## BaMgAgGe₂ (space group I4̄m2, no. 119), Zn incorporated on the Ge sublattice, 1 in 18
optB88-vdW results
N(E) within ~0.4 eV of EF: 0.287 states/eV per atom

## GeSi₁₂C₃ (space group Cm, no. 8), B incorporated on the C sublattice (site 1 of 3), 1 in 6
DFT (PBEsol) results
a: 24.27 angstrom
b lattice parameter: 3.469 angstrom
length of lattice vector c: 6.281 angstrom
mean dopant-site bond length (CN = 4): 2.029 angstrom
ΔV_atom/V_atom: 0.773 %

## AuSn2Bi (space group R-3m), (11-20) surface, 8.5 Å film
DFT (r2SCAN) results
remark: doubtful
N(E) within ~0.2 eV of EF: 0.475 states/eV per atom

## Sb₃Te₄ (space group Cmmm, no. 65)
hybrid DFT (HSE06) results
theoretical energy gap: 0.0 eV

## SrTeV₂O₈ (space group C2/m, no. 12)
optB88-vdW results
average volume per atom: 16 A^3/atom
lab value: SrTeV2O8 (P-1): volume = 14.86 Å³/atom (293 K, diffraction)

## B-Ta₂O₅
hybrid DFT (HSE06) results
average volume per atom: 12 A^3/atom
lab value: Ta2O5 (Pmmm): volume = 12.73 Å³/atom (diffraction)

## CaSeO4 (space group Cmce), N substituting for O (site 1 of 3), 1 in 16
DFT (r2SCAN) results
energy of substitution: 4.7 eV

## chalcopyrite Ga₀.₅Al₀.₅As (space group I4̄2d, no. 122)
PET-OMat-S+D3(BJ) (machine-learned potential) results
average volume per atom: 23 A^3/atom

## BaHg₂ (1 1 0) surface (space group Imma, no. 74), 4.3 Å film
WC results
remark: doubtful
N(E) within ~0.2 eV of EF: 0.566 states/eV per atom

## KLuO2 (space group R-3m), (11-20) surface, 6.7 Å film
DFT (PBEsol) results
surface energy σ: 1.1 J/m²

## LaPt2B2C (space group I4/mmm), (100) surface, 7.7 Å film
hybrid DFT (HSE06) results
N(E) within ~0.2 eV of EF: 0.348 states/eV per atom

## Sc₆TeO₁₂ (space group R3̄, no. 148), Ga incorporated on the Sc sublattice, 1 in 12
hybrid DFT (HSE06) results
theoretical largest energy gap near the Fermi level: 5.400 eV
theoretical occupied-unoccupied gap: 5.400 eV

## Ru₄CoAl₅ (1 1 0) surface (space group P4/mmm, no. 123), 4.2 Å film
hybrid DFT (HSE06) results
magnetic moment: 0.3 μB/atom

## Cs₃La₃Te₅S (space group Cm, no. 8)
hybrid DFT (HSE06) results
mean nearest-neighbour (NN) distance of sulfur for a coordination number of 3: 2.898 angstrom
mean nearest-neighbour (NN) distance of tellurium for a coordination number of 3: 3.259 angstrom

## PdWP₂ (space group P6₃/mmc, no. 194), C incorporated on the P sublattice, 1 in 16
r²SCAN+SOC results
remark: doubtful: it includes the strain energy of another functional's geometry
energy of substitution: 2.0 eV

## TiNbPd2Si2 (space group Pmn21), As substituting for Si (next to 2 Nb, 4 Pd and 3 Ti), 12.5% As
DFT (r2SCAN) results
remark: doubtful: the average over energy may be far from the value at the Fermi level itself, and can even change the other way
N(E) within ~0.4 eV of EF: 0.552 states/eV per atom

## Ba₃PbMg₂F₁₂ (space group Amm2, no. 38)
hybrid DFT (HSE06) results
E_form: -3.7 eV atom⁻¹

## ordered In₀.₂Al₀.₈N (1 0 0) surface (space group I4̄, no. 82), 10.6 Å film
HISS results
theoretical direct band gap: 2.736 eV
lab value: In0.2Al0.8N (alloy, P63mc): band gap = 4.44 eV (film, in the basal plane, 300 K, spectroscopic ellipsometry)

## La₂RhZn₃ (space group Pmm2, no. 25), Pt incorporated on the Rh sublattice, 1 in 4
OFR2 results
N(E) within ~0.4 eV of EF: 0.758 states/eV per atom

## La₆In₂N (space group Fm3̄m, no. 225)
DFT (PBEsol) results
E_form: -0.6 eV atom⁻¹

## V₂CoNi₂Si₄ (space group I4mm, no. 107)
MACE-MPA-0 (machine-learned potential) results
compression modulus: 144 GPa

## LaLu₂AlO₆ (1 1 0) surface (space group Pmn2₁, no. 31), 9.3 Å film
DFT (PBEsol) results
valence band maximum below the vacuum level: 4.2 eV

## RuNiSi (1 0 0) surface (space group Pnma, no. 62), 8.2 Å film
DFT (r2SCAN) results
average nearest-neighbour interatomic distance: 2.308 angstrom
geometric slab thickness excluding atomic radii: 7.445 angstrom
shortest interatomic distance: 2.246 angstrom

## PbCd2Se3 (space group C2/c), (010) surface, 12.3 Å film
DFT (r2SCAN) results
valence band maximum below the vacuum level: 5.0 eV

## MgSc2In (space group Fm-3m)
r²SCAN+D3(BJ)-ATM results
N(E) within ~0.4 eV of EF: 0.728 states/eV per atom

## Mg4In3 (space group P63/m), (0001) surface, 13.2 Å film
DFT (LDA) results
remark: doubtful
N(E) within ~0.2 eV of EF: 0.338 states/eV per atom

## Cs₂ZnSi (space group Cmcm, no. 63), neutral Cs vacancy, 32-atom cell
DFT (PBEsol) results
remark: doubtful: the moment doesn't fit the electron count, so bands are partly filled on this k-mesh
total magnetization of the cell: 0.743 μ_B
maximum local spin moment: 0.044 μ_B

## Co₂PtNi₂Al₅ (1 0 1) surface (space group P4/mmm, no. 123), 11.1 Å film
DFT (PBEsol) results
E_vac − EF: 4.2 eV

## Co₃GaAl₂ (1 1 0) surface (space group P4/mmm, no. 123), 4.0 Å film
hybrid DFT (HSE06) results
theoretical energy gap: 0.0 eV

## MnGe₄Se₅ (1 1 0) surface (space group I4, no. 79), 12.3 Å film
hybrid DFT (HSE06) results
theoretical energy gap: 1.2 eV

## ringwoodite (Mg₂SiO₄), Re incorporated on the Mg sublattice, 1 in 8
DFT (PBEsol) results
total magnetization of the cell: 1 μ_B
maximum local spin moment: 0.590 μ_B

## MnNiP (space group P-62m)
DFT (PBEsol) results
a: 5.779 angstrom
length of lattice vector c: 3.401 angstrom